Computed values

r2SCAN+rVV10 run on Cr2 N4 Nb1 W1 (P3m1, no. 156) finished: electronic DOS in a window of about ±0.2 eV centered on the Fermi energy = 0.373 states/eV per atom
SCAN run on Pd2 Zn3 (P-3m1, no. 164), +3% biaxial strain in the (0001) plane finished: electronic DOS in a window of about ±0.2 eV centered on the Fermi energy = 0.347 states/eV per atom
DFT-PBEsol run on Sn3S (Pmm2), +3% biaxial strain in the (001) plane (remark: doubtful: the k-mesh, or the interpolation on it, may be too coarse) finished: electronic DOS in a window of about ±0.2 eV centered on the Fermi energy = 0.434 states/eV per atom, average vF = 6.948 10⁵ m/s
HSE12s run on Cu3 Ir1 Pt2 (Pmmm, no. 47) finished: electronic DOS in a window of about ±0.2 eV centered on the Fermi energy = 0.424 states/eV per atom
DFT (LDA) run on Pt2 S2 Se4 Ti1 (P3m1, no. 156) finished: electronic DOS in a window of about ±0.2 eV centered on the Fermi energy = 0.277 states/eV per atom
MS0 run on Ge1 Re2 Si1 (P21, no. 4) finished: electronic DOS in a window of about ±0.2 eV centered on the Fermi energy = 0.677 states/eV per atom
TM run on epsilon-NbN, at 1.5 GPa finished: electronic DOS in a window of about ±0.2 eV centered on the Fermi energy = 0.528 states/eV per atom
r2SCAN+D4 run on CaCu2Ga (R-3m) finished: electronic DOS in a window of about ±0.2 eV centered on the Fermi energy = 0.388 states/eV per atom, average vF = 7.674 10⁵ m/s
DFT-PBEsol run on Ti2TaMo (P4/mmm), on the lattice of Ti2TaFe finished: electronic DOS in a window of about ±0.2 eV centered on the Fermi energy = 1.356 states/eV per atom, average vF = 3.918 10⁵ m/s
DFT (r2SCAN) run on Ti2Ta5 (I4/mmm), -1.2% biaxial strain in the (100) plane finished: electronic DOS in a window of about ±0.2 eV centered on the Fermi energy = 1.587 states/eV per atom, total energy per atom referenced to zero strain = 2.981 meV atom⁻¹, mean in-plane normal stress in the tension-positive convention = -2.301 GPa
DFT (LDA) run on face-centered cubic Ni, +1% biaxial strain in the (110) plane finished: electronic DOS in a window of about ±0.2 eV centered on the Fermi energy = 1.673 states/eV per atom, average vF = 2.832 10⁵ m/s, spin polarization near the Fermi level = -78.77 %, largest atomic spin magnetic moment = 0.605 μB, E_MCA (positive: easy axis, negative: easy plane) = 0.018 meV atom⁻¹, MAE density (easy axis if positive) = 0.285 MJ/m³ [observed: unstrained Ni (Fm-3m): ordered moment = 0.62 μB (for Ni, neutron scattering), magnetic anisotropy constant = -0.0045 MJ/m³ (298 K)]
DFT (LDA) run on Cu1 Nb2 Ta1 W4 (R-3m, no. 166) finished: electronic DOS in a window of about ±0.2 eV centered on the Fermi energy = 0.569 states/eV per atom
DFT-PBEsol run on FeRhPd (P4/nmm) finished: electronic DOS in a window of about ±0.2 eV centered on the Fermi energy = 1.092 states/eV per atom, spin polarization near the Fermi level = 2.02 %, largest atomic spin magnetic moment = 2.759 μB, E_MCA (positive: easy axis, negative: easy plane) = 0.049 meV atom⁻¹, MAE density (easy axis if positive) = 0.598 MJ/m³, orbital part of the moment on the most strongly magnetic element = 0.060 μB
vdW-DF-cx run on C1 N3 Ti2 Zr2 (R-3m, no. 166), on the lattice of Hf2Zr2CN3 finished: electronic DOS in a window of about ±0.2 eV centered on the Fermi energy = 0.383 states/eV per atom
MS-B86bl run on Ba1 La1 O1 (P4/nmm, no. 129) finished: electronic DOS in a window of about ±0.2 eV centered on the Fermi energy = 1.220 states/eV per atom
HISS run on Ag1 Co1 (P4/nmm, no. 129) finished: electronic DOS in a window of about ±0.2 eV centered on the Fermi energy = 0.322 states/eV per atom, spin polarization near the Fermi level = -39.28 %, largest atomic spin magnetic moment = 2.059 μB